Simulation summary

- Li2Pt (P6/mmm): DFT (PBEsol) (remark: doubtful) mean distance to the closest neighbouring atom 2.482 Å, lattice parameter a 4.170 Å [experiment: a = 4.2, c = 2.655 Å (diffraction)]
- ordered GaP0.25As0.5Sb0.25 (Pm), cell parameters taken from In4PAs2Sb: DFT (PBE) mean distance to the closest neighbouring atom 2.646 Å, avg. NN distance at the Ga site (4 neighbors) 2.705 Å
- BaPbO3 (Pm-3m), on the lattice of BaMoO3: DFT (PBE) mean distance to the closest neighbouring atom 2.201 Å, avg. NN distance at the Pb site (6 neighbors) 2.032 Å
- W3CrO12 (P4), on the lattice of W3MoO12: DFT (PBEsol) (remark: doubtful) mean distance to the closest neighbouring atom 1.791 Å, avg. NN distance at the Cr site (5 neighbors) 1.777 Å
- GeO6Ti2 (C2): DFT (PBEsol) mean distance to the closest neighbouring atom 1.771 Å, lattice constant b 5.596 Å, avg. NN distance at the Ti site (4 neighbors) 1.809 Å
- CGe3 (P-4m2), biaxially strained by +2.4% in the (110) plane, cell otherwise fixed: DFT (PBEsol) mean distance to the closest neighbouring atom 2.225 Å, shortest Ge nearest-neighbour distance 2.111 Å, maximum distance from Ge to its first-shell neighbors 2.415 Å
- Mn2Zr (Fd-3m), cell parameters taken from ZrZn2: DFT (PBE) mean distance to the closest neighbouring atom 2.767 Å, avg. NN distance at the Mn site (6 neighbors) 2.617 Å
- TiSiN2O (Cc), on the lattice of GeSiN2O: DFT (PBE) mean distance to the closest neighbouring atom 1.704 Å, avg. NN distance at the Ti site (4 neighbors) 1.878 Å